Calculated properties

Ta3AsP2 (No. 187); r²SCAN; energy of formation: -0.89 eV per atom
hexagonal CdSe; Stillinger-Weber (force field); volume: 27.7 Å³ per atom [measured: volume 28.05 Å³/atom (diffraction)]
RbYS2 (P-3m1); SOGGA; volume: 26.5 Å³ per atom [measured: RbYS2 (R-3m): volume 26.95 Å³/atom (302 K, diffraction)]
S (No. 154), -0.75% [0001] uniaxial strain; rVV10 (remark: doubtful: it relaxed to a cell whose proportions differ from the given one's by over 8%); volume: 23.8 Å³ per atom [measured: unstrained S (Fddd): volume 25.32 Å³/atom (diffraction)]
V5WN6 (No. 189); LDA; energy of formation: -1.47 eV per atom
Zr8Co3Ni (No. 89); PET-OMat-S (machine-learned potential); transverse speed of sound in a polycrystal: 1.486 km/s; elastic Debye temperature: 190.1 K
GaSeCl (No. 11); PET-OMat-S+D3(BJ) (machine-learned potential); volume: 26.0 Å³ per atom
Pb2Cd2S3Se (R-3m); PBEsol; hole mass (harmonic mean over directions): 0.385 m_e; shear modulus (Hill average): 29.51 GPa; Young's modulus (Hill average): 77.40 GPa; elastic constant C11: 104.3 GPa; elastic constant C12: 48.39 GPa
Ga4Al2P3As3 (No. 115), +1.5% [100] uniaxial strain; r²SCAN; lowest optical phonon at the zone centre (negative if imaginary): 61.73 cm⁻¹; mean electronic relative permittivity: 9.462; long-wavelength refractive index (mean over directions): 3.076
CaY2InS (No. 123), lattice parameters set to CaLa2InS values; BLYP+U; density of states within about 0.2 eV of the Fermi level: 0.624 states/eV per atom
CaScTaAu2 (No. 119); HSE06; volume: 23.1 Å³ per atom
Cr2Pd (No. 129), under 2 GPa pressure; r²SCAN; volume: 12.5 Å³ per atom
Ag2HgZrS2TeSe (P1); PBEsol; lowest optical phonon at the zone centre (negative if imaginary): 18.61 cm⁻¹
Li2TeF6 (No. 162); DD-RSH-CAM; computed band gap: 7.76 eV
BaFeSO (No. 11); PET-OMat-S (machine-learned potential); bulk modulus: 47 GPa
Ag2CdSe4 (No. 88), under 8 GPa pressure; MACE-MPA-0 (machine-learned potential); volume: 21.0 Å³ per atom